Calculated properties

r2SCAN+rVV10 run on PtSTe in R3m finished: average DOS within approximately ±0.2 eV of the Fermi level = 0.300 states/eV per atom, ⟨v_F⟩ = 3.936 10⁵ m/s
GGA-PBEsol run on TaW in R-3m, #166 finished: average volume per atom = 17 Å3/atom
SevenNet-0 (machine-learned potential) run on Si2GeSn in P3m1, #156, biaxially strained by +1% in the (0001) plane (remark: without LO-TO splitting) finished: highest Γ-point phonon frequency = 340 cm-1
r²SCAN run on InGaAl2P4 in P3m1, #156, P3m1 ordered phase, 10% dissimilar pairs finished: calculated band-gap energy = 1.4 eV
LDA run on Ta2MoCo9 in R3m, #160, biaxially strained by -0.8% in the (0001) plane finished: average DOS within approximately ±0.4 eV of the Fermi level = 0.953 states/eV per atom, ΔE vs. the undeformed cell = 2.805 meV atom⁻¹, half-trace of the in-plane stress tensor (compression negative) = -5.299 GPa
PBE+U run on LuSc2Mn3O9 in P63cm finished: average volume per atom = 12 Å3/atom
GGA-PBE run on Ba3SnTi2O9 in P4/mmm, #123, at 8 gigapascals finished: calculated band-gap energy = 1.9 eV
PBE+D3 run on BaIn2 in P4/nmm, #129, uniaxial [110] strain of -3% finished: average volume per atom = 33 Å3/atom
RPBE run on Mg2ZnCdO4 in P-4m2, #115, uniaxial [110] strain of +1% (remark: doubtful) finished: harmonic mean of the directional hole effective masses = 0.734 mₑ
GGA-PBEsol run on HfTi3O8 in P2/m (remark: doubtful) finished: electron effective mass = 0.87 mₑ
GGA-PBE run on Ni3Au in Cmmm, #65, with the lattice vectors of Ni3Cu finished: magnetic moment = 0.4 μB per atom [measured: unstrained Ni0.75Au0.25 (alloy, Fm-3m): saturation moment per atom 0.32 μB (quenched solid solution, from saturation magnetisation extrapolated to 0 K)]
GGA-PBE run on RuNi in P3m1 finished: ρ_0λ along c = 8.359 10⁻¹⁶ Ω m²
optB88-vdW run on Hf2CN in Pmmm, #47 (remark: doubtful: it includes the strain energy of another functional's geometry) finished: energy difference ΔE with respect to the Pm ordered configuration = -1.321 meV atom⁻¹
LDA run on PdFe2Pt4Ni5 in Pmm2, #25 finished: mass density = 14.58 g/cc, average nearest-neighbor distance = 2.528 Å, a-axis length = 3.587 Å, unit-cell edge length b = 3.699 Å, c = 11.09 Å, average distance from the Pd site to its 12 nearest neighbors = 2.615 Å
r2SCAN+rVV10 run on GaBP2 in P-4m2, #115 finished: average volume per atom = 16 Å3/atom
GGA-PBEsol run on CaCdZn2O4 in Amm2, #38 finished: harmonic mean of the directional hole effective masses = 0.598 mₑ
rev-vdW-DF2 run on TiMoTe4 in P2/m, #10 finished: average volume per atom = 26 Å3/atom
MACE-MPA-0 (machine-learned potential) run on cubic BaTiO3, starting symmetry: Pmmm finished: average volume per atom = 13 Å3/atom [measured: volume 13.14 Å³/atom (298 K, diffraction)]
r²SCAN run on Sc3RuC4 in Immm finished: average volume per atom = 12 Å3/atom [measured: volume 11.51 Å³/atom (293 K, diffraction)]
r2SCAN+D3(BJ) run on Ba2Pd7Hg3O14 in C2/m, #12, uniaxial [001] strain of -1.2% finished: average DOS within approximately ±0.4 eV of the Fermi level = 0.149 states/eV per atom
MACE-MPA-0 (machine-learned potential) run on CdSc2O4 in Fd-3m, #227 (remark: without LO-TO splitting) finished: highest Γ-point phonon frequency = 601 cm-1
r²SCAN run on Sn2GeC in P-4m2, #115 finished: average DOS within approximately ±0.2 eV of the Fermi level = 0.097 states/eV per atom
GGA-PBE run on HfTa3Si2Ge2 in Pm, #6 finished: average distance from the Ta site to its 7 nearest neighbors = 2.699 Å
PET-OMAD-S (machine-learned potential) run on rock-salt YAs, at 4.5 gigapascals finished: average volume per atom = 23 Å3/atom [measured: YAs (Fm-3m) at ambient pressure: volume 24.21 Å³/atom (diffraction)]